{"compound": "YPd₅Ga", "space_group": "P4/mmm", "method": "DFT (r2SCAN)", "V/N [Å^3/atom]": 17}
{"compound": "Ti₉In₂Ga", "space_group": "P4/mmm", "method": "DFT (r2SCAN)", "V/N [Å^3/atom]": 18}
{"compound": "Sr₆NiCu", "space_group": "P3̄1c", "method": "DFT (r2SCAN)", "V/N [Å^3/atom]": 43}
{"compound": "Li3Ni2Fe2O8", "space_group": "P-1", "method": "r²SCAN+U", "V/N [Å^3/atom]": 9}
{"compound": "Ir₂CuB₂", "space_group": "I4/mmm", "method": "DFT (r2SCAN)", "V/N [Å^3/atom]": 11}
{"compound": "Cs2Hg2NiBr8", "space_group": "P-1", "method": "r²SCAN+U+rVV10", "V/N [Å^3/atom]": 33}
{"compound": "SrLaPd₅Ge₂", "space_group": "P4/mmm", "method": "DFT (r2SCAN)", "V/N [Å^3/atom]": 19}
{"compound": "MnS₂ (manganese disulfide)", "space_group": "P3̄m1", "experiment": "MnS2 (Pa-3): volume 18.76 Å³/atom (diffraction)", "method": "r²SCAN+rVV10", "V/N [Å^3/atom]": 18}
{"compound": "Ag₂Cu₂O₃", "space_group": "I4₁/amd", "experiment": "volume 13.22 Å³/atom (diffraction)", "method": "DFT (r2SCAN)", "V/N [Å^3/atom]": 13}
{"compound": "Bi₆O₇Cl₃F", "space_group": "Pnma", "experiment": "volume 17.76 Å³/atom (diffraction)", "method": "DFT (r2SCAN)", "V/N [Å^3/atom]": 18}
{"compound": "La₂HfPt₄Ge₃", "space_group": "P4̄m2", "method": "DFT (r2SCAN)", "V/N [Å^3/atom]": 20}
{"compound": "HfNiRhZn", "space_group": "F-43m", "method": "DFT (r2SCAN)", "V/N [Å^3/atom]": 14}